With PBE, we obtain for trigonal InVC2 (P3m1) (+2% strain applied along the [0001] axis) a mean transverse strain of -0.446 %.
With HSE06, we obtain for 1T-SnSe2 (P-3m1) a calculated smallest direct gap of 1.388 eV. When it is measured, the smallest direct gap is 1.62 eV (optical measurement).
With MACE-MPA-0 (machine-learned potential), we obtain for tetragonal NbP2 (I4/mmm) a bulk modulus of 223 GPa.
Calculations on monoclinic LiZn2O3 (C2/c) (-2.4% strain applied along the [010] axis) with PBEsol yield a volume of 9.1 Å³ per atom.
With WC, we obtain for Ca2ScNbO6 (P4/mmm) (on the lattice of Pb2ScNbO6) a calculated smallest direct gap of 1.494 eV.
Calculations on trigonal Sn3ZrSe8 (P-3m1) with PBE+D3(BJ) (remark: doubtful: the gap is so narrow that the bands may be inverted) yield a mean electron mass of 0.42 electron masses.
With PET-OMat-S (machine-learned potential), we obtain for CsCl-type YZn a shear modulus (Hill average) of 32.73 GPa, a Young's modulus (Hill average) of 81.97 GPa, an elastic constant C11 of 88.37 GPa, an elastic constant C12 of 38.56 GPa, an elastic constant C44 of 39.30 GPa and a Poisson's ratio (Hill average) of 0.252. In the lab, YZn (Pm-3m) shows a C11 of 99.7 GPa (single crystal, single-crystal measurement), a C12 of 46.5 GPa (single crystal, single-crystal measurement) and a C44 of 47.3 GPa (single crystal, single-crystal measurement).
Calculations on a 2D form of MoSe2 with r²SCAN yield a mean distance to the nearest neighbour of 2.550 Å, a height between the outermost atoms of 3.384 Å, a lattice constant a of 3.303 Å and a mean distance from the Mo site to its 6 nearest neighbours of 2.550 Å.
With SevenNet-l3i5 (machine-learned potential), we obtain for tetragonal Cu2InGaSe4 (I-42m) (+0.75% strain applied along the [001] axis) a volume of 24.0 Å³ per atom.
With MACE-MPA-0 (machine-learned potential), we obtain for YScO3 (R-3c) (remark: without LO-TO splitting) a top optical phonon of 669 cm⁻¹.
Calculations on tetragonal Pb2ZrSiO6 (P4mm) with PBEsol yield a calculated smallest direct gap of 2.047 eV.
Calculations on In5GaN6 (Cm) with PBE yield a volume of 15.7 Å³ per atom.